Computed values

1T-platinum diselenide, Pt-site In, doped at 1 in 9, biaxially strained by +2.4% in the (0001) plane by PBE+D3(BJ) → length of lattice vector a 3.862 Å, length of lattice vector c 4.798 Å, average distance from the dopant site to its 6 nearest neighbors 2.710 Å, volume change per atom 2.633 %
LaSi2NbO8 [I-4m2] by PBE → length of lattice vector a 6.957 Å, length of lattice vector c 6.027 Å
CrTaS4 [P-6m2], Cr-site Mn, on 1 of 4 sublattice sites by rev-vdW-DF2 → length of lattice vector a 3.201 Å, length of lattice vector c 11.99 Å, average distance from the dopant site to its 6 nearest neighbors 2.314 Å, volume change per atom 0.150 %
Mg2SiO4 [P-3m1] by r2SCAN → length of lattice vector a 5.939 Å, length of lattice vector c 4.777 Å
PtCuAl4 [I422] by PBEsol → length of lattice vector a 6.088 Å, length of lattice vector c 4.932 Å, mass density 6.660 g/cc, mean nearest-neighbour distance 2.560 Å, average distance from Pt to its 10 nearest neighbors 2.579 Å
zirconium titanate [Pmc2_1], O-site N (next to 2 Zr), on 1 of 16 sublattice sites by PBE → length of lattice vector a 3.901 Å, unit-cell parameter b 9.530 Å, length of lattice vector c 6.203 Å, average distance from the dopant site to its 2 nearest neighbors 2.042 Å, volume change per atom 1.250 %
TaCu [R-3m] by PBEsol → length of lattice vector a 2.760 Å, length of lattice vector c 13.69 Å, mass density 13.48 g/cc, mean nearest-neighbour distance 2.760 Å, smallest interatomic separation 2.760 Å
PtNi2 [Immm] by PBE → length of lattice vector a 2.669 Å, unit-cell parameter b 3.619 Å, length of lattice vector c 7.843 Å, mass density 13.70 g/cc, mean nearest-neighbour distance 2.578 Å, smallest interatomic separation 2.573 Å
willemite-II silicon nitride [I-43d], N-site O, 12.5% O doping by PBEsol → length of lattice vector a 6.489 Å, average distance from the dopant site to its 3 nearest neighbors 1.813 Å, volume change per atom 1.458 %
CaFeOS [P63mc] by PBEsol (remark: not the ground state) → length of lattice vector a 3.725 Å, length of lattice vector c 10.89 Å [experimental value: a = 3.752, c = 11.384 Å (6 K, neutron diffraction)]
LaNiAlSb [Pmn21] by PBE → length of lattice vector a 4.230 Å, unit-cell parameter b 6.220 Å, length of lattice vector c 6.862 Å, mass density 6.372 g/cc, mean nearest-neighbour distance 2.696 Å, smallest interatomic separation 2.439 Å
In4PAs2Sb [Pm] by PBEsol → length of lattice vector a 7.528 Å, unit-cell parameter b 4.342 Å, length of lattice vector c 7.539 Å
Sr3Hf2TaO9 [P4/mmm], O-site N (site 2 of 4), on 1 of 18 sublattice sites by r2SCAN → length of lattice vector a 4.080 Å, length of lattice vector c 12.30 Å, average distance from the dopant site to its 2 nearest neighbors 1.993 Å, volume change per atom 0.247 %
LiAlS2 [R3m] by PBEsol → length of lattice vector a 3.760 Å, length of lattice vector c 19.24 Å, mass density 2.073 g/cc, mean nearest-neighbour distance 2.233 Å, smallest interatomic separation 2.130 Å
Ga2AlAs2Sb [Imm2] by PBEsol → length of lattice vector a 4.122 Å, unit-cell parameter b 4.122 Å, length of lattice vector c 17.43 Å
Nb3Al5 [Pmmm] by PBEsol → length of lattice vector a 3.838 Å, unit-cell parameter b 4.026 Å, length of lattice vector c 8.312 Å
Li2LuIn [Fm-3m] by PBE → length of lattice vector a 6.773 Å
Ta3Ge2Si4 [C2] by PBE → length of lattice vector a 4.874 Å, unit-cell parameter b 8.442 Å, length of lattice vector c 6.664 Å
RbLi2H3 [P-3m1], Li-site Mg, 12.5% Mg doping by PBE → length of lattice vector a 3.318 Å, length of lattice vector c 8.564 Å, average distance from the dopant site to its 6 nearest neighbors 2.077 Å, volume change per atom 0.314 %
SnSi2 [P-3m1] by PBE → length of lattice vector a 4.149 Å, length of lattice vector c 10.16 Å, mass density 3.835 g/cc, mean nearest-neighbour distance 2.434 Å, smallest separation between two non-hydrogen atoms 2.364 Å
chalcopyrite silver indium sulfide by r2SCAN → length of lattice vector a 5.892 Å, length of lattice vector c 11.33 Å [experimental value: a = 5.828, c = 11.19 Å (chalcopyrite, 298 K, low-temperature form)]
PbGe [P3m1], Pb-site Bi (site 1 of 3), on 1 of 12 sublattice sites by PBEsol → length of lattice vector a 3.894 Å, length of lattice vector c 11.96 Å, average distance from the dopant site to its 13 nearest neighbors 3.557 Å, volume change per atom -0.263 %
WMoS2Te2 [P3m1], W-site Cr, on 1 of 4 sublattice sites by rev-vdW-DF2 (remark: doubtful) → length of lattice vector a 3.340 Å, length of lattice vector c 13.05 Å, average distance from the dopant site to its 6 nearest neighbors 2.510 Å, volume change per atom -0.882 %
spinel MgRh2O4 by r2SCAN → length of lattice vector a 8.552 Å [experimental value: a = 8.527 Å (spinel)]